First-principles data

Task: estimate the optB88-vdW result for the (110) surface of B2 PtAl (space group Pm-3m) (10.9 Å film) (remark: doubtful: it includes the strain energy of another functional's geometry).
Answer: surface energy σ 1.1 J/m²

Task: estimate the GGA-PBE result for a (110) slab of Pt<sub>2</sub>AgZn (space group P4/mmm) (8.1 Å thick film).
Answer: work function 4.8 eV

Task: estimate the LDA result for a V<sub>Al</sub><sup>0</sup> center (site 1 of 3) in ordered Al<sub>1.5</sub>Ga<sub>0.5</sub>O<sub>3</sub> (space group R3) (40-atom host supercell).
Answer: theoretical largest gap near E<sub>F</sub> 4.329 eV and theoretical gap between the highest occupied and lowest unoccupied levels 0.000 eV
When Al1.5Ga0.5O3 (alloy, R-3c) is measured, the band gap is 7.88 eV (film, XPS energy-loss onset).

Q: What does HSE06@PBE give for a sheet of ZnCl2 (space group P42/nmc) (3 layers)?
A: The ionization potential is 8.8 eV.

Task: estimate the GGA-PBE result for a (100) slab of Ga<sub>3</sub>NAs<sub>2</sub> (space group I-4m2) (7.6 Å thick film).
Answer: work function 4.6 eV

Task: estimate the r²SCAN result for the (11-20) surface of Ge3Si (space group P3m1) (11.8 Å film, hydrogen-capped).
Answer: theoretical E<sub>g</sub> 1.2 eV

Q: What does GGA-PBE give for YScInN<sub>3</sub> (space group I4mm) (remark: doubtful)?
A: The static k value is 101.

Q: What does PET-OMat-S (machine-learned potential) give for In substituting for Si (next to 6 Ni and 3 Pt) in NiPtSi (space group P31m) (1 in 9)?
A: The energy of substitution is 1.3 eV.

Task: estimate the GGA-PBEsol result for a neutral H interstitial in Ga13C2 (space group R-3m) (30-atom cell).
Answer: density of electronic states g(E) within roughly 0.4 eV on either side of the Fermi level 0.207 states/eV per atom

Task: estimate the LDA result for a (110) slab of TiAu<sub>4</sub> (space group I4/m) (4.5 Å thick film).
Answer: surface energy σ 1.6 J/m²

Q: What does GGA-PBE give for a slab model of the (0001) surface of lutetium oxide (Lu<sub>2</sub>O<sub>3</sub>) (approx. thickness 12 Å, Se instead of the outermost O)?
A: The electron affinity is 4.9 eV.

Q: What does r2SCAN+D3(BJ) give for a C<sub>N</sub> center (next to 1 Ge and 3 Si) in GeSi<sub>2</sub>N<sub>4</sub> (space group Imma) (1-in-16 replacement)?
A: The theoretical largest gap near E<sub>F</sub> is 1.051 eV and the theoretical gap between the highest occupied and lowest unoccupied levels is 0.069 eV.

Task: estimate the GGA-PBEsol result for the (001) surface of ZrTi4N5 (space group Immm) (7.6 Å film).
Answer: surface energy σ 3.0 J/m²

Q: What does HSE06@PBE give for a (010) slab of calcium zirconium sulfide (CaZrS<sub>3</sub>) (space group Pnma) (7.4 Å thick film)?
A: The ionization potential is 5.9 eV.

Q: What does revPBE give for In5GaPSb4As (space group Cm) (remark: doubtful: it includes the strain energy of another functional's geometry)?
A: The E<sub>f</sub> is -0.2 eV/atom.

Q: What does HSE06@PBE give for sulfur (S) (space group C2)?
A: The theoretical E<sub>g</sub> is 2.7 eV.
Experiment gives S (orthorhombic, Fddd) a band gap of 2.6 eV.

Task: estimate the revTPSS result for a (11-20) slab of ordered SnSe<sub>0.5</sub>Te<sub>0.5</sub> (space group R-3m) (8.7 Å thick film) (remark: doubtful: it includes the strain energy of another functional's geometry).
Answer: surface energy σ 0.3 J/m²

Q: What does r²SCAN give for a (100) slab of titanium dioxide(B) (11.5 Å thick film)?
A: The electron affinity is 4.6 eV.
Experiment gives TiO2 (phase not stated) an electron affinity of 4.1 eV (from conduction band minimum versus vacuum).

Task: estimate the AM05 result for Zr<sub>2</sub>AlRu<sub>3</sub> (space group P-3m1) (remark: doubtful: it includes the strain energy of another functional's geometry).
Answer: excess enthalpy over a mechanical mixture of Pm-3m ZrRu and Pm-3m AlRu -41.37 meV/atom

Q: What does WC give for a (010) slab of Ta<sub>3</sub>CN<sub>2</sub> (space group Amm2) (4.5 Å thick film)?
A: The theoretical E<sub>g</sub> is 0.0 eV.

Task: estimate the LDA result for a C<sub>i</sub><sup>0</sup> center in hafnium indium carbide MAX phase (32-atom host supercell).
Answer: density of electronic states g(E) within roughly 0.4 eV on either side of the Fermi level 0.359 states/eV per atom

Task: estimate the PET-OMat-S (machine-learned potential) result for CoSnO3 (space group R3c) (remark: not the ground state).
Answer: Hill-averaged shear modulus G<sub>H</sub> 72.56 GPa, Young's modulus E in the Hill approximation 189.9 GPa, C<sub>11</sub> 279.0 GPa, C<sub>12</sub> 132.0 GPa, C<sub>13</sub> 114.0 GPa and C<sub>33</sub> 226.0 GPa

Q: What does PBE+D3(BJ) give for a two-dimensional (2D) nanosheet of NbWS<sub>4</sub> (space group Pm) (number of layers: 1)?
A: The cleaving energy is 0.6 J/m².

Task: estimate the GGA-PBEsol result for Fe substituting for Ga (site 3 of 3) in In4Ga3As7 (space group Cm) (1 in 9) (remark: doubtful: the moment doesn't fit the electron count, so bands are partly filled on this k-mesh).
Answer: M<sub>tot</sub> per cell 3.222 μ_B and highest spin moment of any atom 2.702 μ_B

Q: What does GGA-PBEsol give for PtNi<sub>3</sub> (space group C2/m) (remark: doubtful: it includes the strain energy of another functional's geometry)?
A: The E<sub>f</sub> is 0.0 eV/atom.

Q: What does GGA-PBE give for a (100) slab of antiferrodistortive strontium titanate (11.0 Å thick film)?
A: The theoretical E<sub>g</sub> is 2.6 eV.
Measurements on bulk SrTiO3 (perovskite, I4/mcm) find a band gap of 3.26 eV (single crystal, 3 K, optical absorption).

Task: estimate the r²SCAN result for a neutral C vacancy (site 1 of 3) in GeSi3C3Sn (space group P3m1) (32-atom cell).
Answer: density of electronic states g(E) within roughly 0.4 eV on either side of the Fermi level 0.092 states/eV per atom

Q: What does GGA-PBE give for V substituting for Ti in FeB-type TiSi (space group Pnma) (12.5% V)?
A: The unit cell dimension a is 6.478 Å, the b-axis lattice constant is 3.641 Å, the cell parameter along the c axis is 4.984 Å, the ⟨d<sub>NN</sub>⟩ (dopant site, 7-fold coordination) is 2.591 Å and the change in cell volume per atom is -1.504 %.

Q: What does PBE0@PBE give for a V<sub>O</sub><sup>0</sup> center (site 1 of 4) in CdZn<sub>5</sub>O<sub>6</sub> (space group Pmm2) (24-atom host supercell)?
A: The theoretical largest gap near E<sub>F</sub> is 2.230 eV and the theoretical gap between the highest occupied and lowest unoccupied levels is 2.230 eV.

Q: What does PET-OMAD-S (machine-learned potential) give for a V<sub>Se</sub><sup>0</sup> center in ordered SnSSe<sub>0.5</sub>Te<sub>0.5</sub> (space group P3m1) (24-atom supercell, referenced to the pure elements) (remark: doubtful: it includes the strain energy of another functional's geometry)?
A: The E<sub>f</sub> is 1.4 eV.

Task: estimate the GGA-PBEsol result for a N<sub>i</sub><sup>0</sup> center in ζ-Nb<sub>4</sub>C<sub>3</sub> (28-atom host supercell, Nb-rich regime).
Answer: E<sub>f</sub> -2.8 eV

Task: estimate the PBE0@PBE result for the (100) surface of GaB2As3 (space group Imm2) (3.6 Å film).
Answer: electron affinity 3.2 eV